{"formula": "γ-MoC", "sg": "P-6m2", "xc": "PBE", "remark": "without LO-TO splitting", "highest-frequency Γ mode without LO–TO splitting [cm⁻¹]": 591}
{"formula": "Cd4Se3Te", "sg": "P3m1", "case": "+3% uniaxial strain along [0001]", "xc": "LDA", "remark": "without LO-TO splitting", "highest-frequency Γ mode without LO–TO splitting [cm⁻¹]": 198}
{"formula": "Zn3SSe2", "sg": "I-4m2", "xc": "PBEsol", "remark": "without LO-TO splitting", "highest-frequency Γ mode without LO–TO splitting [cm⁻¹]": 295}
{"formula": "rhombohedral Sb", "sg": "R-3m", "xc": "PBEsol", "remark": "without LO-TO splitting", "highest-frequency Γ mode without LO–TO splitting [cm⁻¹]": 138, "experimental value": "highest zone-centre phonon 150.8 cm⁻¹ (single crystal, 290 K, femtosecond pump-probe reflectivity)"}
{"formula": "sudburyite (PdSb)", "sg": "P63/mmc", "case": "+4.5% biaxial strain in the (10-10) plane, other dimensions held", "xc": "PBE", "remark": "without LO-TO splitting", "highest-frequency Γ mode without LO–TO splitting [cm⁻¹]": 137}
{"formula": "WMoS4", "case": "isolated sheet, under an in-plane biaxial strain of +0.5%", "xc": "Stillinger-Weber (force field)", "remark": "without LO-TO splitting", "highest-frequency Γ mode without LO–TO splitting [cm⁻¹]": 498}
{"formula": "ZnIn6GeN8", "sg": "P3m1", "xc": "GFN1-xTB (tight binding)", "remark": "without LO-TO splitting", "highest-frequency Γ mode without LO–TO splitting [cm⁻¹]": 466}
{"formula": "InNa2AgO2", "sg": "I4mm", "xc": "r²SCAN+D4", "remark": "without LO-TO splitting", "highest-frequency Γ mode without LO–TO splitting [cm⁻¹]": 530}
{"formula": "BiInGa2O6", "sg": "P-3m1", "xc": "MACE-MPA-0 (machine-learned potential)", "remark": "without LO-TO splitting", "highest-frequency Γ mode without LO–TO splitting [cm⁻¹]": 606}
{"formula": "δ′-NbN", "sg": "P63/mmc", "case": "+2% uniaxial strain along [0001]", "xc": "MACE-MPA-0 (machine-learned potential)", "remark": "without LO-TO splitting", "highest-frequency Γ mode without LO–TO splitting [cm⁻¹]": 587}
{"formula": "fluorite-type PtAl2", "xc": "PET-OMAD-S (machine-learned potential)", "remark": "without LO-TO splitting", "highest-frequency Γ mode without LO–TO splitting [cm⁻¹]": 295}
{"formula": "B1 RbF", "xc": "r2SCAN", "remark": "without LO-TO splitting", "highest-frequency Γ mode without LO–TO splitting [cm⁻¹]": 158, "experimental value": "highest zone-centre phonon 156 cm⁻¹ (far-infrared reflection)"}
{"formula": "Fe6Cd2CN", "sg": "P4/mmm", "xc": "SevenNet-0 (machine-learned potential)", "remark": "without LO-TO splitting", "highest-frequency Γ mode without LO–TO splitting [cm⁻¹]": 550}
{"formula": "InTe", "sg": "C2/m", "xc": "PBE+D3(BJ)", "remark": "without LO-TO splitting", "highest-frequency Γ mode without LO–TO splitting [cm⁻¹]": 181}
{"formula": "C", "case": "isolated sheet, under an in-plane biaxial strain of -1.2%", "xc": "PBEsol", "remark": "without LO-TO splitting", "highest-frequency Γ mode without LO–TO splitting [cm⁻¹]": 1657}
{"formula": "NaSn3", "sg": "Pm-3m", "case": "under uniaxial strain of +2.4% in the [001] direction", "xc": "PBEsol", "remark": "without LO-TO splitting", "highest-frequency Γ mode without LO–TO splitting [cm⁻¹]": 173}